DFT results

QSGW with the vertex gives ZrTaN3 [Ibca] a band gap by QSGW with the vertex of 2.38 eV and a least direct gap by QSGW with the vertex of 2.38 eV.
QSGW with the vertex predicts that Pb2TiO6 [P42/mnm] has a band gap by QSGW with the vertex of 3.27 eV and a least direct gap by QSGW with the vertex of 3.27 eV.
QSGW with the vertex gives NaLiCdSiSe4 [Pc] a band gap by QSGW with the vertex of 4.09 eV and a least direct gap by QSGW with the vertex of 4.23 eV.
QSGW with the vertex gives Li3Y2InF12 [C2/c] a band gap by QSGW with the vertex of 11.69 eV.
QSGW with the vertex gives B14Se5 [Cm] a band gap by QSGW with the vertex of 3.54 eV and a least direct gap by QSGW with the vertex of 3.76 eV.
QSGW with the vertex predicts that chalcopyrite ZnGeSb2 has a band gap by QSGW with the vertex of 0.63 eV and a least direct gap by QSGW with the vertex of 0.63 eV.
Experiment gives BiO2 (C2/c) an optical gap of 2.0 eV (monoclinic, powder, UV-Vis diffuse reflectance) and an optical gap of 2.0 eV (at an unstated temperature). QSGW with the vertex gives bismuth dioxide [C2/c] a band gap by QSGW with the vertex of 2.73 eV and a least direct gap by QSGW with the vertex of 2.94 eV.
In experiments on AgInS2 (chalcopyrite, I-42d), the band gap is 1.88 eV (300 K, direct). In experiments on AgInS2 (I-42d), the band gap is 1.87 eV (300 K). QSGW with the vertex predicts that silver indium sulfide [P3m1] has a band gap by QSGW with the vertex of 1.90 eV and a least direct gap by QSGW with the vertex of 2.14 eV.